Compound	Symmetry	Case	Functional	Remark	Result	experimental value
TiWPtAl3	Amm2	-	PET-MAD-S 1.6 (machine-learned potential)	-	energy of formation -0.55 eV/atom	-
LiBr	P42/mnm	-	DFT (r2SCAN)	-	volume 26.0 Å³/atom	LiBr (Fm-3m): volume = 20.81 Å³/atom (diffraction)
Ca2H2O2ClBr	P3m1	lattice parameters set to Pb2H2O2ClBr values	DFT (r2SCAN)	-	mean distance to the nearest neighbour 1.847 Å; mean distance from the Ca site to its 3 nearest neighbours 2.485 Å	-
Ca2IrH5	I4mm	-	SOGGA	-	elastic constant C13 27.89 GPa; elastic constant C33 114.0 GPa; elastic constant C44 37.60 GPa; Poisson's ratio (Hill average) 0.212; longitudinal speed of sound in a polycrystal 4.630 km/s; transverse speed of sound in a polycrystal 2.799 km/s	-
rubidium hydrosulfide	Cmcm	-	r2SCAN+D3(BJ)-ATM	-	static permittivity 5.6	-
Na3AuI2	I4/mmm	-	hybrid DFT (HSE06)	-	elastic constant C13 7.05 GPa; elastic constant C33 32.31 GPa; elastic constant C44 6.25 GPa; Poisson's ratio (Hill average) 0.271; longitudinal speed of sound in a polycrystal 2.475 km/s; transverse speed of sound in a polycrystal 1.387 km/s	-
Ba2IrZnO6	Fm-3m	-	DFT (LDA)	not the ground state; doubtful	volume 12.7 Å³/atom	-
VCrIr3Mn3	P-6m2	uniaxial strain ε = -1% along [11-20]	DFT (PBEsol)	-	theoretical band gap 0.00 eV	-
CdHgSe2	P4/mmm	-	hybrid DFT (HSE06)	-	energy of formation -0.35 eV/atom	-
VNi6Sn	P4/mmm	-	hybrid DFT (HSE06)	-	energy of formation -0.13 eV/atom	-
magnesium tin nitride	I-42d	-	DFT (PBEsol)	doubtful	static permittivity 10.5	-
In2ZnGeN4	Pm	-	WC	doubtful: it includes the strain energy of another functional's geometry	energy of formation -0.06 eV/atom	-
PbMg3TeSSe2	Cm	-	hybrid DFT (HSE06)	-	theoretical smallest direct gap 2.932 eV	-
PtCuAl2	Fm-3m	-	hybrid DFT (HSE06)	-	volume 13.8 Å³/atom	-
Bi2Te3-type indium(III) telluride	-	uniaxial strain ε = -1.2% along [0001]	rVV10	without LO-TO splitting	top optical phonon 132 cm-1	-
AlRh2NiC	P4/mmm	-	MACE-MPA-0 (machine-learned potential)	-	energy of formation -0.27 eV/atom	-
RbBe2F5	C2	strained +2.25% in shear between [001] and [010]	DFT (r2SCAN)	-	mean distance to the nearest neighbour 1.680 Å; shortest distance from Be to its first shell of neighbours 1.488 Å; longest distance from Be to its first shell of neighbours 1.578 Å	-
TiTaNb2	F-43m	-	DFT (r2SCAN)	without LO-TO splitting	top optical phonon 207 cm-1	-
LiNbCu4	F-43m	-	PET-OMat-S (machine-learned potential)	without LO-TO splitting	top optical phonon 354 cm-1	-
Sc2TiAuC	P4/mmm	external pressure of 4 GPa	PET-OMat-S (machine-learned potential)	without LO-TO splitting	top optical phonon 551 cm-1	-
PtAuCuZn	Pmmm	-	DFT (PBEsol)	-	Poisson's ratio (Hill average) 0.337; longitudinal speed of sound in a polycrystal 4.282 km/s; transverse speed of sound in a polycrystal 2.125 km/s; elastic Debye temperature 294.1 K	-
NaH2N	Pmmn	-	DFT (PBEsol)	-	static permittivity 23.2	-
Fr2ZnF5	P4/mmm	uniaxial strain ε = +2% along [110]	TM	-	volume 22.0 Å³/atom	-
Zn2SnGeN4	I-4	uniaxial strain ε = +0.5% along [001]	PBEsol+D3(BJ)	-	theoretical smallest direct gap 0.945 eV	-